Simulation summary

formula, symmetry, case, experiment, functional, result
WTe2, R3m, "+3% biaxial strain parallel to (0001), zero out-of-plane strain", -, HSE06, computed lowest direct bandgap 1.127 eV
Ba4SnSiS8, Pm, -, -, mTASK, computed lowest direct bandgap 3.733 eV
MgTe, R-3m, -, MgTe (F-43m): band gap 3.6 eV, DD-r²SCANH, computed lowest direct bandgap 3.619 eV
LiZn2AlO4, I-42m, -, -, HSE06, computed lowest direct bandgap 4.321 eV
KTlLi4Nb2S8, Pm, -, -, PBEsol, computed lowest direct bandgap 2.317 eV
Cd3HgSeTe3, R3m, -, -, HISS, computed lowest direct bandgap 1.164 eV; directional harmonic mean hole mass ⟨1/m_h*⟩⁻¹ 0.204 mₑ; Hill-averaged shear modulus G_H 16.64 GPa; modulus of elasticity (Hill average) 44.53 GPa; c11 72.93 GPa; c12 34.59 GPa
CsBaHgSb, F-43m, -, -, r²SCAN, computed lowest direct bandgap 1.348 eV
Ga2SiSe, I-42d, -0.5% biaxial strain in the (100) plane, -, r²SCAN0, computed lowest direct bandgap 2.744 eV
InAl2P2As, I-4m2, -, -, HSE06, computed lowest direct bandgap 2.534 eV
HfZr2PbO8, I-42m, at 2.5 GPa, -, mTASK, computed lowest direct bandgap 3.272 eV
Al3AsSb2, I-4m2, -3.6% biaxial strain in the (001) plane, -, HSE06, computed lowest direct bandgap 1.604 eV
RbKCaSnO4, P2/m, +1.5% biaxial strain in the (001) plane, -, HSE06, computed lowest direct bandgap 3.669 eV